[PBEsol] Cd₂ZnS₂Se [Imm2] (remark: without LO-TO splitting): highest optical phonon frequency at Γ = 306 cm⁻¹
[PBEsol] Y₂Pt₂Cu [Immm]: bulk resistivity at room temperature = 26.0 μΩ cm
[r²SCAN] Ga₇As₆Sb [I4̄m2]: lattice parameter a = 4.060 Å, unit-cell edge length c = 40.05 Å, ρ = 5.330 g/cm³, mean NN distance = 2.475 Å
[MEAM (force field)] Ti₃Pd₅ [P4/mmm], +3% biaxial strain in the (001) plane: lowest q = 0 optical phonon frequency ν_opt (minus sign if imaginary) = 76.48 cm⁻¹
[PBEsol] Sc₂AlN₃ [I4/mmm] (remark: doubtful: two programs disagree under PBEsol): lowest q = 0 optical phonon frequency ν_opt (minus sign if imaginary) = 132.3 cm⁻¹
[r²SCAN] SnGe [R3̄m], +1% biaxial strain in the (0001) plane: lattice parameter a = 4.377 Å, unit-cell edge length c = 21.38 Å, ρ = 5.372 g/cm³, mean NN distance = 2.638 Å, d_min(Sn–first shell) = 2.652 Å, d_max from Sn to its first coordination shell = 2.764 Å
[PBEsol] K₂CaZrS₄ [P2/m]: lowest q = 0 optical phonon frequency ν_opt (minus sign if imaginary) = 76.05 cm⁻¹
[PET-MAD-S 1.6 (machine-learned potential)] FrLiCuPo₂ [I4̄m2] (remark: doubtful: it relaxed to a cell whose proportions differ from the given one's by over 8%): c44 = 18.70 GPa, VRH Poisson's ratio = 0.248, longitudinal sound speed in the polycrystalline material = 2.422 km s⁻¹, speed of sound (shear waves, polycrystal) = 1.402 km s⁻¹, θ_D from the mean sound velocity = 144.7 K
[LDA] B19 NbPt: volume = 15.5 Å3/atom
[r²SCAN] InAl₂N₃ [P3m1], +3% uniaxial strain along [0001]: mean ε_trans = -0.545 %
[r²SCAN] Sc₃InS₆ [R3]: volume = 21.5 Å3/atom
[r²SCAN] Ga₅AlSb₆ [R3]: ρ = 5.291 g/cm³, mean NN distance = 2.654 Å, lattice parameter a = 7.494 Å, unit-cell edge length c = 21.41 Å, mean Ga-site bond distance (CN = 4) = 2.657 Å
[HISS] NaMnO2 [P2/c]: volume = 10.7 Å3/atom [measured: NaMnO2 (C2/m): volume 10.70 Å³/atom (diffraction)]
[PBEsol] Sn₇PbO₁₂ [P1] (remark: doubtful): relative permittivity ε_r (electronic contribution, averaged over directions) = 8.772, zero-frequency electronic refractive index (directional average) = 2.962
[PBEsol] LaGaSi [P6̄m2]: density of electronic states g(E) within roughly 0.2 eV on either side of the Fermi level = 0.269 states/eV per atom, c-axis Drude plasma frequency = 2.309 eV, direction-averaged ρλ = 34.93 10⁻¹⁶ Ω m², ρλ perpendicular to the c-axis = 30.79 10⁻¹⁶ Ω m², c-axis resistivity–mean free path product = 47.78 10⁻¹⁶ Ω m²
[PBEsol+DMFT] VAu5 [P2/m], +1.5% biaxial strain in the (001) plane: largest paramagnetic-state d-shell local moment at long times = 3.161 μB, largest unscreened (instantaneous) d-shell local moment = 3.358 μB
[SevenNet-0 (machine-learned potential)] SrInFeF₆ [P3m1]: arithmetic mean of the Voigt and Reuss shear moduli = 10.65 GPa, Hill-averaged Young's modulus = 30.03 GPa, c11 = 81.44 GPa, c12 = 41.90 GPa, c13 = 43.35 GPa, c33 = 83.07 GPa
[PBEsol] Hf₂TiSiC₄ [P3m1]: theoretical band gap = 0.73 eV
[LDA] Ti₂CoAl₂ [P1̄]: density of electronic states g(E) within roughly 0.4 eV on either side of the Fermi level = 0.961 states/eV per atom
[r2SCAN+D3(BJ)-ATM] Cd2GeSiN4 [I-4], on the lattice of Zn2GeSiN4 (remark: without LO-TO splitting): highest optical phonon frequency at Γ = 1021 cm⁻¹
[PET-OMat-S (machine-learned potential)] Y₂TiNbSi₂ [P4̄m2] (remark: without LO-TO splitting): highest optical phonon frequency at Γ = 292 cm⁻¹
[PET-MAD-S 1.6 (machine-learned potential)] ScRhPtAu [Pmmm]: arithmetic mean of the Voigt and Reuss shear moduli = 77.31 GPa, Hill-averaged Young's modulus = 201.6 GPa, VRH Poisson's ratio = 0.304, longitudinal sound speed in the polycrystalline material = 4.418 km s⁻¹, speed of sound (shear waves, polycrystal) = 2.346 km s⁻¹, θ_D from the mean sound velocity = 310.0 K
[PBEsol] FrCs₄HBr₄ [I4/m], +3% uniaxial strain along [100]: theoretical band gap = 2.82 eV
[HSE06] Ti₃RuZnCd [I4/mmm]: volume = 16.0 Å3/atom
[HSE06] Ba₂AlNbO₆ [Fm3̄m] (remark: doubtful): electron effective mass m* = 0.98 m₀
[r²SCAN] Ir₄SbAs₃Te₄ [Cm]: E_f = -0.46 eV atom⁻¹
[MACE-MPA-0 (machine-learned potential)] Sn₆Si₃Ge [R3m], -1% uniaxial strain along [11-20]: volume = 29.0 Å3/atom
[r2SCAN-L] Ta₃NbC₂N₂ [Pmm2] (remark: doubtful: it includes the strain energy of another functional's geometry): E_f = -0.78 eV atom⁻¹
[LDA] Ti₂TaRh₃ [P4/mmm] (remark: doubtful: it includes the strain energy of another functional's geometry): E_f = -0.65 eV atom⁻¹
[BEEF-vdW] Rb₂ZnGeSe₄ [I4̄2m]: theoretical direct gap E_g,dir = 1.972 eV
[PBEsol] MgSO₄ [Cmcm]: volume = 11.0 Å3/atom [measured: volume 11.03 Å³/atom (300 K, diffraction)]
[r2SCAN+D3(BJ)] Sn₄S₅Te₃ [P3m1]: c33 = 28.84 GPa, c44 = 8.21 GPa, VRH Poisson's ratio = 0.283